InGa3P3As (P3m1) by DFT-PBEsol -> cell volume per atom 22 Å³ per atom
Zn2Cd3Te5 (I-4m2) by DFT-HSE06 -> theoretical band gap Eg 1.7 eV; vs lab value: Zn0.40Cd0.60Te (alloy, F-43m): band gap = 1.84 eV (film, 4.5 K, exciton photoluminescence plus binding energy)
BaFCl (P4/nmm), on the lattice of EuFCl by DFT-PBEsol -> mean nearest-neighbor separation 2.650 angstrom, mean bond length between the Ba site and its 4 nearest neighbours 2.500 angstrom
Cd2ZrO4 (Imma) by vdW-DF -> formation enthalpy -2.3 eV per atom
InAl4PAs4 (Cm) by PBEsol0 -> cell volume per atom 23 Å³ per atom
Mg4Zn3HgAs4 (P1) by PBE0 -> theoretical band gap Eg 1.2 eV
MgCdHgMnO4 (Cm) by PET-OMat-S (machine-learned potential) (remark: not the ground state) -> Hill shear modulus 22.70 GPa, Young's modulus E in the Hill approximation 63.07 GPa, νH 0.389, longitudinal wave speed cL in a polycrystal 4.493 km/s, transverse sound velocity vt of the polycrystalline aggregate 1.913 km/s, Debye temperature derived from elastic moduli 259.5 K
LuSc3S4F4 (I4mm), +0.75% (110) biaxial strain by DFT-r2SCAN -> lattice parameter a 5.064 angstrom, lattice parameter c 13.36 angstrom, ρ_calc 4.983 g cm⁻³, mean nearest-neighbor separation 2.439 angstrom, minimum first-shell coordination distance d_min of Sc 2.308 angstrom, first-shell Sc bond distance (max.) 2.368 angstrom